First-principles data

r2SCAN gives the (001) rock salt AgCl surface (No. 225) (16.3 Å thick layer) a conduction band minimum below the vacuum level of 4.2 eV. In the lab, AgCl (Fm-3m) shows an electron affinity of 3 eV.

PBEsol gives a sheet of Sc2Te3 a conduction band minimum below the vacuum level of 4.8 eV.

LDA gives a sheet of MoSeTe (Pmn21) (2 layers) (remark: doubtful) a conduction band minimum below the vacuum level of 5.1 eV.

PBEsol predicts that the (001) KCl surface (12.5 Å thick layer) has a conduction band minimum below the vacuum level of 1.2 eV. In experiments on KCl (Fm-3m), the electron affinity is 0.38 eV (single crystal, additively coloured crystal with K colloids, 300-450 C, assuming metal work function 2.2 eV, electronic conductivity temperature dependence).

rev-vdW-DF2 predicts that a free-standing 2D crystal of orthorhombic GeS (No. 62) (4 monolayers) has a conduction band minimum below the vacuum level of 3.8 eV. Experiment gives GeS (Pnma) an electron affinity of 4.11 eV (photoemission ionisation energy minus band gap).

PBEsol predicts that the (11-20) surface of LiGaTe2 (R3m) (6.5 Å film) has a conduction band minimum below the vacuum level of 4.4 eV.

PBE predicts that the (100) surface of tetragonal SrHfO3 (I4/mcm) (5.7 Å film) has a conduction band minimum below the vacuum level of 1.6 eV.

HSEsol predicts that the (0001) trigonal SnO₂ surface (No. 154) (10.4 Å thick layer) has a conduction band minimum below the vacuum level of 5.3 eV. In experiments on SnO2 (P42/mnm), the electron affinity is 4.8 eV.

RPBE gives the (112̄0) trigonal GaAlN₂ surface (No. 156) (4.7 Å thick layer) a conduction band minimum below the vacuum level of 3.6 eV.

PBE+D3(BJ) gives a free-standing 2D crystal of monoclinic In₄Ga₂Se₅S (No. 8) (1 layer thick) (remark: doubtful) a conduction band minimum below the vacuum level of 4.3 eV.

PBE+D3 gives the (110) thortveitite-type Cd₂As₂O₇ surface (16.7 Å thick layer) a conduction band minimum below the vacuum level of 5.5 eV.

PBE gives the (100) tetragonal SnSiO₄ surface (No. 113) (9.1 Å thick layer) a conduction band minimum below the vacuum level of 5.5 eV.

PBEsol gives the (112̄0) trigonal TiSi₃C₄ surface (No. 156) (7.8 Å thick layer) a conduction band minimum below the vacuum level of 4.0 eV.

r²SCAN+rVV10 predicts that a free-standing 2D crystal of monoclinic BiSbTe₃ (No. 10) (1 layer thick) has a conduction band minimum below the vacuum level of 4.2 eV.

PBE+D3(BJ) predicts that a free-standing 2D crystal of monoclinic W₂MoS₃Se₃ (No. 8) (1 layer thick) (remark: doubtful) has a conduction band minimum below the vacuum level of 3.8 eV.

PBE predicts that a free-standing 2D crystal of hexagonal BAs (No. 187) (3 monolayers) has a conduction band minimum below the vacuum level of 4.2 eV.

HSE06 gives a sheet of W4TeS7 (remark: doubtful: the step to a band edge, which was taken from another method's bands, may not hold here) a conduction band minimum below the vacuum level of 5.6 eV.

PBE gives the (112̄0) rhombohedral MgNiO₂ surface (No. 166) (4.5 Å thick layer) a conduction band minimum below the vacuum level of 3.8 eV.

PBEsol gives the (110) ZnTe surface (6.4 Å thick layer) a conduction band minimum below the vacuum level of 3.8 eV. Measurements on ZnTe (cubic, F-43m) find an electron affinity of 3.53 eV (298 K).

PBE+D4 gives the (112̄0) rhombohedral Li₄SSe surface (No. 166) (4.2 Å thick layer) a conduction band minimum below the vacuum level of 2.0 eV.

LDA predicts that the (112̄0) rhombohedral LiBiO₃ surface (No. 167) (8.2 Å thick layer) has a conduction band minimum below the vacuum level of 7.4 eV.

HSE06+D3(BJ) gives a sheet of rhombohedral Sb2Se3 (R-3m) (1 layer) a conduction band minimum below the vacuum level of 4.7 eV. In experiments on Sb2Se3 (Pnma), the electron affinity is 4.15 eV.

r²SCAN+D3(BJ) gives a sheet of BiSbI6 (P312) (3 layers) a conduction band minimum below the vacuum level of 4.0 eV.

PBE0@PBE predicts that the (100) orthorhombic K₂S₃ surface (No. 36) (14.3 Å thick layer) has a conduction band minimum below the vacuum level of 2.6 eV.

PBEsol gives the (010) surface of Al4P2AsSb (Cm) (6.1 Å film) a conduction band minimum below the vacuum level of 5.1 eV.

PBEsol gives V_Se⁰ in a sheet of CdSbSe₃ (30 atoms/cell) (remark: doubtful) a conduction band minimum below the vacuum level of 4.9 eV.

PBEsol gives the (112̄0) rhombohedral B₂NP surface (No. 160) (7.2 Å thick layer) a conduction band minimum below the vacuum level of 4.9 eV.

LDA gives the (112̄0) trigonal InGaSb₂ surface (No. 156) (4.5 Å thick layer) a conduction band minimum below the vacuum level of 3.8 eV.

PBE gives the (010) surface of InGa2P3 (Imm2) (11.8 Å film) (remark: doubtful: the k-points may have missed a band edge, or a crossing of bands) a conduction band minimum below the vacuum level of 4.2 eV.

PBE+D3(BJ) predicts that a free-standing 2D crystal of hexagonal InGaTe₂ (No. 186) (3 monolayers) (remark: doubtful) has a conduction band minimum below the vacuum level of 4.1 eV.

r2SCAN predicts that the (001) alpha-cristobalite SiO₂ surface (No. 96) (8.8 Å thick layer) has a conduction band minimum below the vacuum level of 4.3 eV. In the lab, SiO2 (phase not stated) shows an electron affinity of 0.9 eV.

WC predicts that the (11-20) surface of CdSiCTe (R3m) (3.9 Å film) has a conduction band minimum below the vacuum level of 3.9 eV.